Computed values

| Crystal | Space group | Functional | Result | experiment |
|---|---|---|---|---|
| Ca₂NiRh | #160 | r²SCAN+rVV10 | site moments (Ni) 0.20 μB; site moments (Rh) 0.11 μB | - |
| antiperovskite FeCo₃N | - | r2SCAN | site moments (Fe) 3.29 μB; site moments (Co) 1.56 μB; site moments (N) 0.16 μB | FeCo3N (Pm-3m): ordered moment 1.62 μB (film, 10 nm, for Co, 300 K, XMCD) |